{"formula": "PtNi3Si4", "sg": "Pmc21", "case": "+1% uniaxial strain along [100]", "xc": "GGA-PBE", "lattice parameter a [Å]": 3.423, "unit-cell parameter b [Å]": 11.46, "cell parameter along the c axis [Å]": 5.312, "density ρ [g/cc]": 7.708, "average distance from each atom to its closest neighbor [Å]": 2.318, "shortest Ni–X distance (X in the first shell) [Å]": 2.287}
{"formula": "HfTiO4", "sg": "C2", "xc": "GGA-PBEsol", "lattice parameter a [Å]": 5.487, "unit-cell parameter b [Å]": 5.494, "cell parameter along the c axis [Å]": 5.679, "density ρ [g/cc]": 6.399, "average distance from each atom to its closest neighbor [Å]": 1.934, "angle β between the conventional lattice vectors a and c [°]": 118.3, "observed": "HfTiO4 (Pbcn): density = 7.21 g/cm³"}
{"formula": "barium zirconium titanium oxide Ba2ZrTiO6", "sg": "P4mm", "xc": "GGA-PBE", "lattice parameter a [Å]": 5.797, "cell parameter along the c axis [Å]": 4.235, "density ρ [g/cc]": 5.946, "average distance from each atom to its closest neighbor [Å]": 2.153}
{"formula": "niobium tungsten sulfide NbWS4", "case": "two-dimensional (2D) nanosheet", "xc": "GGA-PBE", "lattice parameter a [Å]": 3.276, "unit-cell parameter b [Å]": 5.687, "average distance from each atom to its closest neighbor [Å]": 2.432, "vertical distance between the top and bottom atoms [Å]": 3.142}
{"formula": "In2AlNAs2", "sg": "P3m1", "case": "at 4.5 GPa", "xc": "GGA-PBE", "lattice parameter a [Å]": 3.835, "cell parameter along the c axis [Å]": 9.985, "density ρ [g/cc]": 5.489, "average distance from each atom to its closest neighbor [Å]": 2.345, "avg. NN distance at the Al site (4 neighbors) [Å]": 2.291}
{"formula": "TaNbSe3", "sg": "P21/m", "case": "at 6 GPa", "xc": "GGA-PBE", "lattice parameter a [Å]": 6.473, "unit-cell parameter b [Å]": 3.356, "cell parameter along the c axis [Å]": 9.066, "density ρ [g/cc]": 8.855, "average distance from each atom to its closest neighbor [Å]": 2.561, "shortest Se–X distance (X in the first shell) [Å]": 2.517}
{"formula": "gallium aluminum nitride GaAlN2", "sg": "P3m1", "case": "P3m1-ordered, unlike-pair fraction 25%", "xc": "GGA-PBEsol", "lattice parameter a [Å]": 3.147, "cell parameter along the c axis [Å]": 10.19, "density ρ [g/cc]": 4.741, "average distance from each atom to its closest neighbor [Å]": 1.911}
{"formula": "LaMn2Si2", "sg": "I4/mmm", "xc": "GGA-PBEsol", "lattice parameter a [Å]": 3.966, "cell parameter along the c axis [Å]": 10.51, "density ρ [g/cc]": 6.128, "average distance from each atom to its closest neighbor [Å]": 2.509, "shortest La–X distance (X in the first shell) [Å]": 3.113, "longest La–neighbour distance in the first coordination sphere [Å]": 3.291, "observed": "a = 4.108, c = 10.685 Å (diffraction)"}
{"formula": "SnPb2S3", "sg": "Immm", "xc": "GGA-PBEsol", "lattice parameter a [Å]": 4.132, "unit-cell parameter b [Å]": 5.850, "cell parameter along the c axis [Å]": 12.41, "density ρ [g/cc]": 6.969, "average distance from each atom to its closest neighbor [Å]": 2.900, "shortest Pb–X distance (X in the first shell) [Å]": 2.926}
{"formula": "Ge3Si5C5Sn3", "sg": "R3m", "case": "biaxial ε_∥ = +1.5%, (0001) plane", "xc": "GGA-PBE", "lattice parameter a [Å]": 3.646, "cell parameter along the c axis [Å]": 71.32, "density ρ [g/cc]": 4.699, "average distance from each atom to its closest neighbor [Å]": 2.108, "shortest C–X distance (X in the first shell) [Å]": 1.891, "longest C–neighbour distance in the first coordination sphere [Å]": 2.232}
{"formula": "FeAl", "sg": "Pm-3m", "case": "at 5 GPa", "xc": "GGA-PBEsol", "lattice parameter a [Å]": 2.822, "density ρ [g/cc]": 6.119, "average distance from each atom to its closest neighbor [Å]": 2.444, "shortest Fe–X distance (X in the first shell) [Å]": 2.444, "longest Fe–neighbour distance in the first coordination sphere [Å]": 2.444, "relative volume change [%]": -2.451, "observed": "FeAl (CsCl type, Pm-3m) at ambient pressure: a = 2.908 Å (powder diffraction); FeAl (Pm-3m) at ambient pressure: density = 5.56 g/cm³"}
{"formula": "Nb2WCN2", "sg": "P3m1", "case": "uniaxially strained by +1.6% along [0001]", "xc": "GGA-PBE", "lattice parameter a [Å]": 2.940, "cell parameter along the c axis [Å]": 8.778, "density ρ [g/cc]": 10.35, "average distance from each atom to its closest neighbor [Å]": 2.215, "shortest Nb–X distance (X in the first shell) [Å]": 2.226, "longest Nb–neighbour distance in the first coordination sphere [Å]": 2.295}